Computed values

[TASK] rhombohedral ordered Sn₀.₅Si₀.₅As [R3m, No. 160]: calculated band gap = 0.41 eV
[HSE06] rhombohedral CaK₄I₆ [R3̄c, No. 167]: calculated band gap = 4.82 eV
[an optimally tuned hybrid with spin-orbit coupling] ZnAl2SiAs4 [I-4]: calculated band gap = 1.87 eV
[HSE06] orthorhombic CuSi₂O₅ [Pnma, No. 62]: calculated band gap = 4.19 eV
[r2SCAN] tetragonal Au₁₅Cu₃₀Rb₁₄ [P4/mmm, No. 123]: calculated band gap = 0.00 eV
[HSE06] rhombohedral AlBe₃CuO₅ [R3m, No. 160]: calculated band gap = 3.72 eV
[HSE06] delafossite CoCuO₂ [R3̄m, No. 166]: calculated band gap = 2.45 eV
[HSE06] monoclinic BN [Pm, No. 6], no spin: calculated band gap = 2.48 eV; vs measured: BN (hexagonal, P63/mmc): band gap 6.4 eV (approximate)
[r2SCAN] monoclinic Mg₅ZnNO₁₀H₇F₄ [P2₁, No. 4]: calculated band gap = 2.70 eV
[HSE06] Ag2Sn2Ge3P6 [I-42m]: calculated band gap = 0.38 eV
[PBE0] monoclinic W₄Ta₂Er₄TlRbO₂₄ [P2, No. 3] (remark: 4f levels left out): calculated band gap = 5.18 eV
[HSE06] Cu2CdO4 [P2/c]: calculated band gap = 1.68 eV
[G0W0 with spin-orbit coupling] cubic BeTe [F4̄3m, No. 216]: calculated band gap = 2.93 eV; vs measured: band gap 2.8 eV
[HSE06] triclinic ordered Rb₂Mg₁.₅Hg₁.₅Te₄ [P1̄, No. 2]: calculated band gap = 2.31 eV
[HSE06] rhombohedral Cd₃Ag₆As₄Se₉S₃ [R3, No. 146]: calculated band gap = 1.61 eV
[G0W0 with spin-orbit coupling] trigonal PoS₂ [P3̄m1, No. 164]: calculated band gap = 0.32 eV
[G0W0 with spin-orbit coupling] rhombohedral GaSi₂P [R3m, No. 160]: calculated band gap = 1.63 eV
[DD-r²SCANH with spin-orbit coupling] triclinic WMgO₄ [P1̄, No. 2]: calculated band gap = 8.50 eV; vs measured: WMgO4 (P2/c): optical gap 4.17 eV (at an unstated temperature, by ultraviolet–visible spectroscopy, on a sample made by solid-state reaction)
[HSE06] rhombohedral PdSi₁₂As₆ [R3̄, No. 148]: calculated band gap = 0.85 eV
[r2SCAN] monoclinic BeNd₂O₄ [P2₁/c, No. 14] (remark: 4f levels left out): calculated band gap = 4.53 eV
[HSE06] Hf3Zr4GeO16 [P-42m]: calculated band gap = 5.85 eV
[PBEsol] monoclinic Au₉Na₇S₈ [C2, No. 5]: calculated band gap = 2.05 eV
[DD-r²SCANH with spin-orbit coupling] trigonal ZnGeTeO₆ [P312, No. 149]: calculated band gap = 4.92 eV
[HSE06] HgCd2ZnSb4 [Pc]: calculated band gap = 0.28 eV
[an optimally tuned hybrid with spin-orbit coupling] hexagonal ordered In₀.₂₅Ga₀.₇₅N [P6₃mc, No. 186]: calculated band gap = 2.45 eV; vs measured: In0.25Ga0.75N (alloy, wurtzite, P63mc): band gap 2.71 eV (film, spectroscopic ellipsometry)
[HSE06+D3] tetragonal BiAl₂P [I4̄2d, No. 122]: calculated band gap = 1.41 eV
[HSE06] orthorhombic RuScNOF₆ [Ima2, No. 46]: calculated band gap = 4.13 eV
[PBEsol] cubic In₂RhNi [Fm3̄m, No. 225]: calculated band gap = 0.00 eV
[HSE06] tetragonal ordered Sn₀.₅Ge₀.₅Se₂ [P4₁22, No. 91]: calculated band gap = 0.55 eV
[HSE06] monoclinic AlGaAgNaO₄ [Pc, No. 7]: calculated band gap = 2.77 eV
[HSE06] LaNiAsO6 [P6322]: calculated band gap = 3.18 eV
[DD-r²SCANH] trigonal Al₂Si₇C₇N₂ [P3m1, No. 156]: calculated band gap = 1.54 eV